## tetragonal cobalt manganese silicide (Co2MnSi) (space group P4/mmm, no. 123), double counting: fixed, bands: r2scan, kelvin: 600
r2SCAN+DMFT at 600 K with a fixed double counting, paramagnetic results
PM-state E_gap (DMFT): 0.0 eV
largest dynamically screened local magnetic moment along a single axis in the paramagnetic phase (DMFT): 3.20 μB
largest instantaneous local magnetic moment along one axis from DMFT: 3.42 μB
experiment: Co2MnSi (full-Heusler, Fm-3m): band gap = 0 eV (metallic, no gap)

## half-Heusler titanium cobalt antimonide, (2 1 0) slab, without spin polarization
r2SCAN results
E_surf: 2.13 J/m²

## Al2CS (space group I-42d)
diffusion Monte Carlo on cohesion (with LDA's fixed nodes, against r2SCAN+rVV10) results
DMC correction to the cohesive energy: -0.10 eV/atom

## monoclinic sodium hafnium vanadium fluoride (NaHf2VF11) (space group C2/m, no. 12)
r2SCAN+U results
V/N: 14.3 Å3/atom
experiment: volume = 14.25 Å³/atom (diffraction)

## LaPt2Si2 (space group I4/mmm)
r2SCAN results
magnetic moment per atom: 0.00 μB per atom

## KBiO2 (space group C2/c)
r2SCAN results
V/N: 19.1 Å3/atom
experiment: volume = 18.92 Å³/atom (diffraction)

## chalcopyrite lithium indium telluride (space group I-42d, no. 122), (1 0 2) slab
r2SCAN+rVV10 results
E_surf: 0.45 J/m²

## Cu9S5 (space group R-3m)
r2SCAN+rVV10 results
V/N: 14.5 Å3/atom
experiment: volume = 15.33 Å³/atom (diffraction)

## orthorhombic Co7O12As2 (space group Imma, no. 74)
r2SCAN+U results
incompressibility: 163 GPa

## orthorhombic Rb-Na-Au compound Rb2NaAu7 (space group Cmmm, no. 65), (1 1 0) slab
r2SCAN results
work function: 2.78 eV

## chalcopyrite magnesium silicon arsenide (space group I-42d, no. 122)
diffusion Monte Carlo on cohesion (with LDA's fixed nodes) results
atomisation energy per atom calculated with diffusion QMC: 3.40 eV/atom

## A-site-ordered perovskite Sn4Cu3SrO12
r2SCAN+U results
incompressibility: 199 GPa

## rhombohedral ordered Ga0.5Al0.5Sb (space group R3m, no. 160)
r2SCAN results
density: 4.84 g/cm3
energy relative to competing phases: 2 meV/atom
E_coh: 3.13 eV/atom

## orthorhombic lithium strontium calcium germanide (LiSrCaGe3) (space group Fmmm, no. 69)
the RPA on formation and cohesion (on r2SCAN's orbitals) results
E_f (RPA): -0.56 eV/atom
cohesive energy E_coh from ACFDT-RPA: 3.25 eV/atom

## monoclinic barium calcium iodide (Ba2CaI6) (space group P21/c, no. 14)
r2SCAN+rVV10 results
incompressibility: 19 GPa

## Fe3Ir8 (space group C2/m), (111) surface
r2SCAN+rVV10 results
E_surf: 3.23 J/m²

## orthorhombic Mn-Co-Ga compound MnCo3Ga2 (space group Cmmm, no. 65)
r2SCAN results
V/N: 11.8 Å3/atom

## Pb5Bi2S8 (space group C2/m)
HSE06 results
computed energy gap: 1.04 eV

## triclinic sodium tetratellurite (space group P-1, no. 2)
r2SCAN results
formation energy: -1.30 eV/atom

## trigonal Ti2NH (space group P3m1, no. 156)
r2SCAN results
V/N: 9.6 Å3/atom

## orthorhombic potassium zinc oxide (K2ZnO2) (space group Ibam, no. 72)
r2SCAN results
G: 15 GPa
Young's modulus (Y): 40 GPa

## cubic lanthanum cobalt telluride (La12Co6Te) (space group Im-3, no. 204)
r2SCAN results
magnetic moment per atom: 0.03 μB per atom

## In2SnSe (space group I-42d)
HSE06 results
density: 5.36 g/cm3
energy relative to competing phases: 49 meV/atom

## hexagonal Zr-Ag-Bi compound Zr5AgBi3 (space group P63/mcm, no. 193)
r2SCAN results
G: 57 GPa
Young's modulus (Y): 145 GPa